Computed values

We ran PBEsol on Ta$_2$ScAlO$_8$ (#3) (+1% uniaxial strain along [001]) and found that its distance from scandium to the furthest atom in its first coordination sphere is 2.133 Å and its average transverse strain is -0.290 %.
We ran WC on a sheet of In2GaSe3 (+1% uniaxial strain along a shortest lattice vector, other dimensions held) and found that its EA is 4.1 eV.
When Cd$_2$BaP$_2$ (#164) is calculated with PBE, the VRH shear modulus G is 32.12 GPa, the E$_{VRH}$ is 79.73 GPa, the elastic stiffness coefficient c$_{11}$ is 99.57 GPa, the elastic stiffness coefficient c$_{12}$ is 27.93 GPa and the elastic stiffness coefficient c$_{13}$ is 29.21 GPa.
When cubic perovskite TiSrO$_3$ (+0.5% biaxial strain in the (001) plane) is calculated with GW (G0W0 from PBE), the calculated electronic band gap is 3.2 eV. In the lab, unstrained TiSrO3 (cubic perovskite, Pm-3m) shows a band gap of 3.2 eV.
When SnCu$_3$ (#194) is calculated with r2SCAN+D3(BJ), the average volume per atom is 14 Å³/atom. Measurements on SnCu3 (Cmcm) find a volume of 14.28 Å³/atom (293 K, diffraction).
When ordered W0.5Mo0.5PCl (P-6m2) is calculated with PBE+D3(BJ), the lowest zone-centre optic mode frequency (negative when imaginary) is 35.59 cm⁻¹.
When ScAgTe$_2$ (#122) (at 1 GPa) is calculated with PBE, the average volume per atom is 34 Å³/atom.
When AlB2-type NbB2 (P6/mmm) is calculated with AM05, the density of electronic states g(E) within roughly 0.2 eV on either side of the Fermi level is 0.325 states/eV per atom and the average Fermi velocity is 8.426 10⁵ m/s.
When face-centered cubic Co (+1% biaxial strain in the (110) plane) is calculated with PBEsol, the density of electronic states g(E) within roughly 0.2 eV on either side of the Fermi level is 1.181 states/eV per atom, the average Fermi velocity is 3.726 10⁵ m/s, the spin polarisation in the vicinity of the Fermi level is -73.55 % and the largest local spin magnetic moment μ$_{spin}$ is 1.751 Bohr magnetons. Experimentally, Co (cubic close-packed (fcc), nanocrystalline, Fm-3m) has an ordered moment of 1.8 μB (film, 21.6 nm, for Co, 300 K, SQUID magnetometry).
When Pb2AsVO6 (Pmm2) is calculated with SevenNet-0 (machine-learned potential) (remark: doubtful: it relaxed to a cell whose proportions differ from the given one's by over 8%), the lowest zone-centre optic mode frequency (negative when imaginary) is -229.5 cm⁻¹.
When Pd$_6$FeMn (#225) is calculated with PBEsol, the density of electronic states g(E) within roughly 0.2 eV on either side of the Fermi level is 0.809 states/eV per atom, the spin polarisation in the vicinity of the Fermi level is -15.95 % and the largest local spin magnetic moment μ$_{spin}$ is 3.682 Bohr magnetons.
We ran PBEsol on Sc2InGaO6 (R3) (-2% biaxial strain in the (11-20) plane) and found that its total energy per atom referenced to zero strain is 8.126 meV per atom and its direction-averaged in-plane stress σ$_{ip}$ (positive for tension) is -5.892 GPa.
We ran LDA on Al$_8$Cu$_3$Pt (#21) (-3% biaxial strain in the (100) plane) and found that its density of electronic states g(E) within roughly 0.4 eV on either side of the Fermi level is 0.391 states/eV per atom.
When PdFe (#166) is calculated with WC, the density of electronic states g(E) within roughly 0.2 eV on either side of the Fermi level is 0.943 states/eV per atom, the average Fermi velocity is 3.611 10⁵ m/s, the spin polarisation in the vicinity of the Fermi level is -70.47 % and the largest local spin magnetic moment μ$_{spin}$ is 2.966 Bohr magnetons. In experiments on PdFe (P4/mmm), the ordered moment is 2.9 μB (for Fe, neutron diffraction).
We ran revTPSS on WTi (#65) and found that its density of electronic states g(E) within roughly 0.2 eV on either side of the Fermi level is 1.285 states/eV per atom and its average Fermi velocity is 4.324 10⁵ m/s.
We ran r2SCAN on TiMoN2 (Cc) and found that its density of electronic states g(E) within roughly 0.4 eV on either side of the Fermi level is 0.388 states/eV per atom.
When Pb$_4$MgSSe$_4$ (#107) (+0.8% biaxial strain in the (110) plane) is calculated with PBE, the ε$_{zz}$ (z normal to the (110) plane) is -0.157 %.
When a nanosheet of GaTlS$_2$ is calculated with PBEsol (remark: doubtful), the ionization potential (IP) is 6.5 eV.
We ran PBEsol on SnYb$_3$O (#221) (remark: doubtful) and found that its density of electronic states g(E) within roughly 0.2 eV on either side of the Fermi level is 0.040 states/eV per atom, its VRH shear modulus G is 60.88 GPa, its E$_{VRH}$ is 142.2 GPa and its elastic stiffness coefficient c$_{11}$ is 153.0 GPa.
We ran PBE on Ti2NbCo2Al3 (Pmm2) (-3.6% uniaxial strain along [100]) and found that its average volume per atom is 15 Å³/atom.
We ran PBEsol on MoTaTi (#74) and found that its distance from titanium to the furthest atom in its first coordination sphere is 2.660 Å.
We ran PBEsol on Al$_5$BN$_6$ (#146) and found that its electron band mass is 0.35 m₀.
We ran PET-OMAD-S (machine-learned potential) on vacancy-ordered double perovskite SnK$_2$Br$_6$ (#225) and found that its average volume per atom is 32 Å³/atom.
We ran r2SCAN on NiCsCl$_3$ (#194) and found that its unit-cell parameter a is 7.214 Å, its c-axis lattice parameter is 5.929 Å, its theoretical density is 3.703 g/cm^3, its nearest-neighbor distance averaged over all atoms is 2.649 Å, its minimum distance from Cl to its nearest neighbors is 2.408 Å and its distance from chlorine to the furthest atom in its first coordination sphere is 2.408 Å. When it is measured, a = 7.18, c = 5.93 Å (hexagonal).